Calculated properties

## In2Al3As4Sb (Imm2)
WC results
formation enthalpy: -0.3 eV atom⁻¹

## Cr5Ir (P4/mmm)
MACE-MPA-0 (machine-learned potential) results
formation enthalpy: 0.0 eV atom⁻¹

## TiCdTeO$_6$ (P-31c)
PBEsol results
formation enthalpy: -1.8 eV atom⁻¹

## SrZrTi2O7 (C2)
optB88-vdW results
formation enthalpy: -3.5 eV atom⁻¹

## TiZnMgO$_4$ (Cm)
MACE-MPA-0+D3(BJ) (machine-learned potential) results
formation enthalpy: -2.6 eV atom⁻¹

## ScInN$_2$ (P3m1)
PBEsol results
formation enthalpy: -0.9 eV atom⁻¹

## Ir$_2$Bi$_2$O$_7$ pyrochlore
MS1 results
formation enthalpy: -0.9 eV atom⁻¹

## FeZrYGe$_2$ (C2/m)
PBEsol results
formation enthalpy: -0.7 eV atom⁻¹

## Ge$_2$Bi$_2$Te$_5$ (P1), ordered P1 structure with 61% unlike-atom pairs
PBEsol results
formation enthalpy: -0.1 eV atom⁻¹
experimental value: Ge2Bi2Te5 (P-3m1): formation enthalpy -210 kJ/mol (powder, 298 K, EMF of concentration cells)

## Sc2N (P63mc)
r2SCAN results
formation enthalpy: -1.4 eV atom⁻¹

## La4NbZrO10 (Amm2)
rSCAN results
remark: doubtful: it includes the strain energy of another functional's geometry
formation enthalpy: -3.5 eV atom⁻¹

## Mn2Co3PtNi2 (Pmm2)
r2SCAN+rVV10 results
formation enthalpy: -0.2 eV atom⁻¹

## Ni$_2$PdPt$_2$Mn$_3$ (Pmmm)
PBEsol results
formation enthalpy: -0.2 eV atom⁻¹

## TaRu4NiAl2 (R-3m)
SevenNet-l3i5 (machine-learned potential) results
formation enthalpy: -0.5 eV atom⁻¹

## TaTi$_3$C$_3$ (Cmcm)
r2SCAN results
formation enthalpy: -0.9 eV atom⁻¹

## Hg$_2$STe (R3m)
SevenNet-l3i5 (machine-learned potential) results
formation enthalpy: -0.1 eV atom⁻¹

## InRuMn$_2$N (P4/mmm)
PBEsol results
formation enthalpy: -0.2 eV atom⁻¹

## Fe$_7$Pd$_3$ (C2/m), FM
r2SCAN results
formation enthalpy: 0.0 eV atom⁻¹

## BaB$_6$ (Pm-3m)
MS0 results
formation enthalpy: -0.5 eV atom⁻¹
experimental value: formation enthalpy -79.6 kcal/mol, or -0.493 eV/atom (298 K)

## AlNi$_4$Y$_2$Ge$_3$ (P-4m2)
r2SCAN+rVV10 results
remark: doubtful: it includes the strain energy of another functional's geometry
formation enthalpy: -0.7 eV atom⁻¹

## Sc5As4Se (I4/m)
PET-OMAD-S (machine-learned potential) results
formation enthalpy: -1.5 eV atom⁻¹

## FeNi$_2$Nb (P4/mmm)
r2SCAN results
formation enthalpy: 0.0 eV atom⁻¹

## RbCuGe2 (P42/mmc)
HSE06 results
formation enthalpy: 0.4 eV atom⁻¹

## BeCa$_3$N$_2$O (P4/mmm)
PBEsol results
formation enthalpy: -1.6 eV atom⁻¹

## ScAlSi2 (P-3m1)
RPA@r2SCAN results
remark: doubtful: it includes the strain energy of another functional's geometry
formation enthalpy: -0.3 eV atom⁻¹

## Sc$_3$Y$_5$Sb$_6$As$_2$ (R-3m)
LDA results
remark: doubtful: it includes the strain energy of another functional's geometry
formation enthalpy: -1.2 eV atom⁻¹

## V$_2$HfSSe$_5$ (P3m1)
rev-vdW-DF2 results
formation enthalpy: -0.9 eV atom⁻¹

## SnLiSr (P-6m2)
HSE06 results
formation enthalpy: -0.6 eV atom⁻¹

## AlNbO4 (Cmcm)
BLYP results
formation enthalpy: -2.9 eV atom⁻¹

## MgHg$_3$CdTe$_5$ (R3m)
PBEsol results
formation enthalpy: -0.3 eV atom⁻¹

## Al$_3$Cu$_3$Ru (R3m)
PET-MAD-S 1.6 (machine-learned potential) results
formation enthalpy: 0.0 eV atom⁻¹

## SnZr$_3$NbO$_{10}$ (R3m)
SCAN+rVV10 results
remark: doubtful: it includes the strain energy of another functional's geometry
formation enthalpy: -3.2 eV atom⁻¹